Simulation summary

Crystal & Space group & Case & Functional & Remark & Theoretical band gap Eg [eV] & expt. \\
\hline
C5H3Cl2HgI2N & C2/c, monoclinic & - & rVV10 & - & 1.8 & - \\
Pt2W3 & P63/mmc, hexagonal & - & rMS-RPBEl & - & 0.0 & - \\
Hg3CdS2Se2 & Cmm2 & on the lattice of Hg3ZnS2Se2 & B1WC & doubtful: the gap is so narrow that the bands may be crossed or inverted & 0.1 & - \\
NbW5Mo & Fmm2 & +1% biaxial strain in the (010) plane & PBEsol & - & 0.0 & - \\
O4PtSn & Cmmm, orthorhombic & - & HSEsol & - & 1.6 & - \\
In3GaP4 & I-42m & - & r2SCAN0 & - & 2.5 & In0.75Ga0.25P (P63mc): band gap 1.6 eV (nanostructure, 10 K, photoluminescence assigned to band-to-band emission) \\
Ag4O5Se & I4/m, tetragonal & with the lattice vectors of Ag4TeO5 & HSE06 & - & 0.6 & - \\
AlO6RuSr2 & Fm-3m, cubic & biaxially strained by +2% in the (001) plane, cell otherwise fixed & HSE06 & not the ground state & 1.8 & - \\
B2 InPd & - & biaxially strained by +3% in the (111) plane, cell otherwise fixed & HSE06 & - & 0.0 & unstrained InPd (B2, Pm-3m): band gap 0 eV (a metal, no gap) \\
Ni4AgAl3 & P4/mmm & - & PBEsol & - & 0.0 & - \\
Zr3W & Immm & - & TPSS & - & 0.0 & - \\
As4TiZr3 & P3m1, trigonal & under 5 GPa pressure & OFR2 & - & 0.0 & - \\
Y2In4O9 & Cm & - & HSE06 & - & 3.1 & - \\
Zn2Sn2Se3Te & P4mm & - & PBEsol & - & 0.0 & - \\
LiAgB2S4 & I-4 & - & TPSSh & doubtful: the run may have ended in a false, metastable or unconverged electronic or spin state & 2.8 & - \\
TaPt6Pb & Amm2 & +1% biaxial strain in the (100) plane, other dimensions held & HSE12 & - & 0.0 & - \\
AlAu5 & P4/mmm, tetragonal & under biaxial strain of +1.6% in the (001) plane & HSE06 & doubtful: it relaxed to a cell whose proportions differ from the given one's by over 8% & 0.0 & - \\
B3InN4 & Imm2, orthorhombic & with the lattice vectors of GaB3N4 & rev-vdW-DF2 & - & 0.0 & - \\
CsNbO4Rb2 & I-42m, tetragonal & sheared by +3% between the [001] and [100] axes & r2SCAN & - & 4.0 & - \\
Fe4GeMn2Si & P4/mmm, tetragonal & - & PBEsol+DMFT & - & 0.0 & - \\
SnTe3 & P4/nmm, tetragonal & P4/nmm before relaxation & HSE06 & - & 0.0 & - \\
LiBaCa3B3N6 & R-3m & on the lattice of LiBaSr3B3N6 & LAK & - & 2.9 & - \\
carbon dioxide (CO2) & Pbcn, orthorhombic & - & rVV10 & - & 6.2 & - \\
HfPtTe8Zr2 & P2/m, monoclinic & - & HSE06+D3(BJ) & - & 0.0 & - \\
tin diselenide (SnSe2) & I4/mcm, tetragonal & - & LDA (VWN) & - & 0.0 & SnSe2 (P-3m1): band gap 1.0 eV (n-type) \\
Pb2S3TeZn2 & Amm2, orthorhombic & under 3 GPa pressure & PBEsol+D3(BJ) & doubtful: the gap is so narrow that the bands may be crossed or inverted & 0.1 & - \\
AgZn5 & P-62m, hexagonal & - & HSE12s & - & 0.0 & - \\
Zr3TiCo4Ge4 & Pm & +0.8% uniaxial strain along [100] & MS1 & - & 0.0 & - \\
Pt5Yb & P6/mmm, hexagonal & uniaxially strained by +0.8% along [0001] & PBEsol & 4f levels left out & 0.0 & - \\
W3VCrN5 & R3m & on the lattice of Nb3VCrN5 & PBEsol+DMFT & - & 0.0 & - \\
Hf2Mo3Nb & R-3m, rhombohedral & - & GW (G₀W₀@PBEsol) & - & 0.0 & - \\
4H-ZnS & P63mc & +2% uniaxial strain along [0001], other dimensions held & HSE06@PBE & - & 3.3 & unstrained ZnS (4H, P63mc): band gap 3.85 eV \\